Calculated properties

Crystal; Symmetry; System; Method; Remark; Result; experimental value
ordered Sc0.5Al0.5N; No. 160; (0001) biaxial strain, ε∥ = +3%, ε⊥ = 0; PET-OMAD-S (machine-learned potential); -; "E(ε) − E(0) 24.72 meV per atom; avg. in-plane stress (+ = tension) 10.04 GPa"; -
NiCu; No. 166; -; GGA-PBEsol; -; atomic volume 10.8 Å3/atom; -
Cs2PbBr4; No. 12; (010) in-plane biaxial strain of +1%; r²SCAN; -; static relative permittivity 12.3; -
PtCuAg2; No. 99; -; RPA@r2SCAN; -; formation energy from the elements -0.02 eV atom⁻¹; -
GeO2; I4/m; -; r²SCAN; -; "a 9.753 Å; unit-cell parameter c 2.864 Å; ρ_calc 5.102 g/cm³; average nearest-neighbour interatomic distance 1.875 Å"; GeO2 (amorphous): density = 3.67 g/cm³
MnAu4; No. 12; -; SevenNet-l3i5 (machine-learned potential); not the ground state; atomic volume 17.3 Å3/atom; -
Zr3Zn2In; No. 123; -; HSE; without LO-TO splitting; highest Γ-point phonon frequency 192 cm⁻¹; -
BaCa2SeO6; R-3; -2% biaxial strain in the (0001) plane; GGA-PBEsol; -; "minimum optical phonon frequency ω_min at the Γ point (imaginary modes negative) 97.78 cm⁻¹; mean high-frequency relative permittivity 3.909; long-wavelength refractive index n∞ averaged over polarisation directions 1.977; birefringence n∥ − n⊥ relative to the optic axis -0.014"; -
Sr2CaPbTe4; P2/m; +0.5% uniaxial strain along [001]; r²SCAN; without LO-TO splitting; highest Γ-point phonon frequency 174 cm⁻¹; -
kesterite-type copper zinc tin sulphide; -; -; DD-RSH-CAM; -; calculated Eg (direct) 1.674 eV; -
HfNbN2; P-3m1; -; GGA-PBEsol; -; "DOS within ~0.2 eV of EF 0.298 states/eV per atom; VRH shear modulus G 171.7 GPa; E_VRH 434.2 GPa; c11 555.6 GPa; c12 174.4 GPa; c13 180.5 GPa"; -
Tl2CdF4; I4/mmm; on the lattice of Tl2ZnF4; GGA-PBEsol; -; "minimum optical phonon frequency ω_min at the Γ point (imaginary modes negative) -92.27 cm⁻¹; mean high-frequency relative permittivity 3.808; long-wavelength refractive index n∞ averaged over polarisation directions 1.951; birefringence n∥ − n⊥ relative to the optic axis 0.014"; -
AgSc2AsSe2; No. 119; -; r²SCAN; without LO-TO splitting; highest Γ-point phonon frequency 278 cm⁻¹; -
SrLaAg2Ga2; No. 164; -; vdW-DF-C09; doubtful: it relaxed to a cell whose proportions differ from the given one's by over 8%; atomic volume 24.1 Å3/atom; -
SnGeSSe3; P3m1; -; r2SCAN+D3(BJ); -; "a 3.669 Å; unit-cell parameter c 12.25 Å; ρ_calc 5.353 g/cm³; average nearest-neighbour interatomic distance 2.592 Å"; -
ordered In0.5Al0.5S; No. 140; -; PET-OMAD-S (machine-learned potential); -; atomic volume 22.1 Å3/atom; -
NbRuP; No. 216; -; PET-MAD-S 1.6 (machine-learned potential); -; K0 178 GPa; -
BeCd2STe2; No. 119; -; PET-OMAD-S (machine-learned potential); -; "c44 27.23 GPa; Poisson's ratio (Voigt–Reuss–Hill average) 0.323; vL (polycrystal) 3.818 km s⁻¹; vt (polycrystal) 1.952 km s⁻¹; elastic-constant Debye temperature TD 217.8 K"; -
cuprous aluminum tetrabromide; No. 82; -; r²SCAN; -; atomic volume 29.5 Å3/atom; CuAlBr4 (P-42c): volume = 29.04 Å³/atom (293 K, diffraction)
In3Al4P4As3; R3m; at 1 GPa; HSE; -; volume strain εV -1.300 %; -
In4B2As3Sb3; No. 156; -; r²SCAN; -; minimum optical phonon frequency ω_min at the Γ point (imaginary modes negative) 23.94 cm⁻¹; -
NaSbS; No. 11; -; LDA; doubtful: it includes the strain energy of another functional's geometry; formation energy from the elements -0.62 eV atom⁻¹; -
Al2Y; No. 139; with the lattice vectors of Mg2Y; GGA-PBEsol; -; "DOS within ~0.2 eV of EF 0.940 states/eV per atom; ⟨vF⟩ 5.056 10⁵ m/s; Drude plasma energy ħω_p averaged over directions 5.975 eV; ab-plane unscreened plasma frequency 6.489 eV; intraband plasma frequency ωp (E ∥ c) 4.783 eV; direction-averaged resistivity scaling figure of merit (ρ0λ) 9.719 10⁻¹⁶ Ω m²"; -
CaScCu2Pb2; P-3m1; -; HSE; -; K0 56 GPa; -
AgMn2InTe4; No. 121; (001) in-plane biaxial strain of -1.5%; MACE-MPA-0+D3(BJ) (machine-learned potential); -; "E(ε) − E(0) 1.544 meV per atom; avg. in-plane stress (+ = tension) -0.529 GPa"; -
BaPdTe2; No. 119; -; SCAN+rVV10; -; "DOS within ~0.2 eV of EF 0.376 states/eV per atom; ⟨vF⟩ 4.848 10⁵ m/s"; -
Ti3Cu; No. 223; -; MACE-MPA-0 (machine-learned potential); without LO-TO splitting; highest Γ-point phonon frequency 270 cm⁻¹; -
BaMg2Cu2; I4/mmm; -; GGA-PBEsol; -; K0 42 GPa; -
wurtzite indium monophosphide; -; (10-10) in-plane biaxial strain of -1.5%; GW (G0W0 from r2SCAN); -; calculated Eg (direct) 1.522 eV; InP (P63mc): band gap = 1.42 eV (nanostructure, 300 K, photoluminescence)
Ba2CaNbO6; No. 12; -; r²SCAN; -; DOS within ~0.2 eV of EF 0.927 states/eV per atom; -
K3GaP2O8; C2/m; -; r2SCAN+D4; -; calculated Eg (direct) 5.449 eV; -
ordered Zr0.5Ti0.5NiGe2; No. 99; pressurized to 5 GPa; rev-vdW-DF2; -; DOS within ~0.2 eV of EF 0.682 states/eV per atom; -